DFT results

tetragonal HgBeS₂ [I4̄2d] / DFT-r2SCAN / enthalpy of formation: -0.7 eV/atom
monoclinic NbAs₂ [C2/m] / DFT-r2SCAN / enthalpy of formation: -0.6 eV/atom
monoclinic ordered Bi₂Te₂.₅S₀.₅ [Cm] / r2SCAN+D4 / enthalpy of formation: -0.3 eV/atom
hexagonal Ba₅Ga₅Bi [P6̄m2] / DFT-r2SCAN / enthalpy of formation: -0.7 eV/atom
Cs3Ni2F7 [I4/mmm] / r2SCAN+U / enthalpy of formation: -2.7 eV/atom
orthorhombic Er₄O₄S₃ [Amm2] / r2SCAN+rVV10 / enthalpy of formation: -3.3 eV/atom
Na4ZnO3 [Cc] / r2SCAN+U / enthalpy of formation: -1.5 eV/atom
Bi2O3 [P-421c] / DFT-r2SCAN / enthalpy of formation: -1.3 eV/atom [measured: Bi2O3 (P21/c): formation enthalpy = -577 kJ/mol (298 K)]
rhombohedral AgIn₅S₈ [R3̄m] / r2SCAN+rVV10 / enthalpy of formation: -0.7 eV/atom
Cd5SeS4 [R3m] / DFT-r2SCAN / enthalpy of formation: -0.8 eV/atom
trigonal HfTe₂ [P3̄m1] / optB86b-vdW / enthalpy of formation: -0.8 eV/atom
monoclinic CaHoV₂O₆ [Pc] / r2SCAN+U / enthalpy of formation: -3.1 eV/atom
tetragonal HfBeBi [P4/nmm] / r2SCAN+rVV10 / enthalpy of formation: 0.3 eV/atom
monoclinic Ca₂Pt₆Si [C2/m] / DFT-r2SCAN / enthalpy of formation: -0.9 eV/atom
Ba2TiO4 [P21/c] / r2SCAN+rVV10 / enthalpy of formation: -3.3 eV/atom [measured: formation enthalpy = -2243 kJ/mol]
cubic ordered Cd₀.₂₅Zn₀.₇₅S [P4̄3m] / r2SCAN+rVV10 / enthalpy of formation: -0.9 eV/atom
rhombohedral Sc₂(CN₂)₃ [R3̄c] / DFT-HSE06 / enthalpy of formation: -0.8 eV/atom
tetragonal CuAl₃As₂Se₂ [P4̄m2] / DFT-HSE06 / enthalpy of formation: -0.7 eV/atom
V5Cr [Cmmm] / DFT-r2SCAN / enthalpy of formation: 0.0 eV/atom
Mn2FeAl3 [C2/m], no spin / DFT-r2SCAN / enthalpy of formation: 0.0 eV/atom
orthorhombic MgCrO₄ [Cmcm] / r2SCAN+rVV10 / enthalpy of formation: -2.3 eV/atom [measured: MgCrO4 (phase not stated): formation enthalpy = -321.1 kcal/mol, or -2.321 eV/atom (298 K)]
CdIn2SnP4 [I-42m] / r2SCAN+rVV10 / enthalpy of formation: -0.3 eV/atom
monoclinic ordered TiGe₀.₇₅Si₀.₂₅ [P2₁/m] / DFT-r2SCAN / enthalpy of formation: -0.7 eV/atom
tetragonal MgTi₄Co₅ [P4/mmm] / DFT-r2SCAN / enthalpy of formation: -0.3 eV/atom
orthorhombic K₂MgS₂ [Ibam] / DFT-r2SCAN / enthalpy of formation: -1.5 eV/atom
hexagonal Fe₃Pt [P6₃/mmc] / DFT-r2SCAN / enthalpy of formation: -0.1 eV/atom
Hf6NiGa2 [P-62m] / DFT-r2SCAN / enthalpy of formation: -0.4 eV/atom
orthorhombic NiPdTe [Pnma] / r2SCAN+rVV10 / enthalpy of formation: -0.2 eV/atom
orthorhombic BaYCuTe₃ [Cmcm] / DFT-HSE06 / enthalpy of formation: -1.5 eV/atom
Ba2YFe3O8 [P4/mmm] / r2SCAN+U / enthalpy of formation: -2.6 eV/atom
rhombohedral Sc₂SiI₂ [R3̄m] / DFT-r2SCAN / enthalpy of formation: -1.2 eV/atom
tetragonal V₂FeB₂ [P4/mbm] / DFT-r2SCAN / enthalpy of formation: -0.7 eV/atom